DFT results

According to PBE+D3(BJ), ordered In0.75Ga0.25Se (P3m1) (under uniaxial strain of -0.75% in the [1-100] direction) has a lattice constant a of 3.942 Å, a cell length c of 16.63 Å, a calculated density of 5.393 g/cm^3, a ⟨dNN⟩ of 2.611 Å, a minimum first-shell coordination distance d_min of Ga of 2.530 Å and a d_max from Ga to its first coordination shell of 2.626 Å.

According to DFT (PBE), MgIn3 (P4/mmm) (P4/mmm before relaxation) has a lattice constant a of 3.357 Å, a cell length c of 9.107 Å, a calculated density of 5.968 g/cm^3, a ⟨dNN⟩ of 3.231 Å and a shortest In–X distance (X any atom) of 3.189 Å.

According to DFT (r2SCAN), Cu2HgSiTe4 (Fmm2) has a lattice constant a of 8.702 Å, a unit-cell edge length b of 8.703 Å, a cell length c of 11.84 Å, a calculated density of 6.417 g/cm^3 and a ⟨dNN⟩ of 2.596 Å. As measured, Cu2HgSiTe4 (stannite, I-42m) has a density of 6.551 g/cm³ (300 K, X-ray).

At the DFT (r2SCAN) level, FeB-type HfSi (Pnma) (under uniaxial strain of +1% in the [100] direction) shows a lattice constant a of 6.930 Å, a unit-cell edge length b of 3.755 Å, a cell length c of 5.213 Å, a calculated density of 10.12 g/cm^3, a ⟨dNN⟩ of 2.572 Å and a minimum first-shell coordination distance d_min of Hf of 2.697 Å. Measurements on HfSi (Pnma) find a = 6.889, b = 3.772, c = 5.223 Å (diffraction, on the paper's own axes). Measurements on unstrained HfSi (FeB type, Pnma) find a density of 10.27 g/cm³.

At the DFT (PBEsol) level, AuCuSn2 (P3m1) shows a lattice constant a of 4.223 Å, a cell length c of 15.77 Å, a calculated density of 10.18 g/cm^3 and a ⟨dNN⟩ of 2.645 Å.

At the DFT (PBEsol) level, Zn3S2Se (P3m1) (-4.5% equibiaxial strain in (0001)) shows a lattice constant a of 3.675 Å, a cell length c of 19.48 Å, a calculated density of 4.944 g/cm^3, a ⟨dNN⟩ of 2.299 Å, a minimum first-shell coordination distance d_min of S of 2.285 Å and a d_max from S to its first coordination shell of 2.302 Å.

According to DFT (PBE), RbRu2Ge2 (Fddd) (+2% biaxial strain in the (100) plane) has a lattice constant a of 6.597 Å, a unit-cell edge length b of 10.84 Å, a cell length c of 12.62 Å, a calculated density of 6.373 g/cm^3, a ⟨dNN⟩ of 2.644 Å and a minimum first-shell coordination distance d_min of Ru of 2.428 Å.

According to DFT (PBE), ordered In0.5Al0.5As0.5P0.5 (Pmm2) (under uniaxial strain of +1% in the [100] direction) has a lattice constant a of 4.149 Å, a unit-cell edge length b of 4.136 Å, a cell length c of 5.817 Å, a calculated density of 4.121 g/cm^3, a ⟨dNN⟩ of 2.481 Å and a minimum first-shell coordination distance d_min of As of 2.485 Å.

According to DFT (PBEsol), GaAlNAs (P3m1) (+1.6% equibiaxial strain in (0001)) has a lattice constant a of 3.577 Å, a cell length c of 5.931 Å, a calculated density of 4.691 g/cm^3, a ⟨dNN⟩ of 2.093 Å, a minimum first-shell coordination distance d_min of Ga of 1.968 Å and a d_max from Ga to its first coordination shell of 1.968 Å.

At the DFT (PBE) level, transjordanite (Ni2P) (under uniaxial strain of -3.6% in the [0001] direction) shows a lattice constant a of 5.959 Å, a cell length c of 3.243 Å, a calculated density of 7.412 g/cm^3, a ⟨dNN⟩ of 2.273 Å, a minimum first-shell coordination distance d_min of Ni of 2.224 Å and a d_max from Ni to its first coordination shell of 2.637 Å. In experiments on unstrained Ni2P (Fe2P type, P-62m), a = 5.864, c = 3.385 Å (915 degrees noted beside entry). In experiments on unstrained Ni2P (hexagonal, P-62m), the density is 7.33 g/cm³ (theoretical density).

According to DFT (PBEsol), Fe2Co3Ni3 (P4mm) has a lattice constant a of 3.488 Å, a cell length c of 6.961 Å, a calculated density of 9.108 g/cm^3 and a ⟨dNN⟩ of 2.455 Å.

According to DFT (PBEsol), Ru3Ir2Co (P-3m1) (under uniaxial strain of +0.75% in the [0001] direction) has a lattice constant a of 2.657 Å, a cell length c of 13.00 Å, a calculated density of 15.60 g/cm^3, a ⟨dNN⟩ of 2.613 Å, a minimum first-shell coordination distance d_min of Co of 2.569 Å and a d_max from Co to its first coordination shell of 2.657 Å.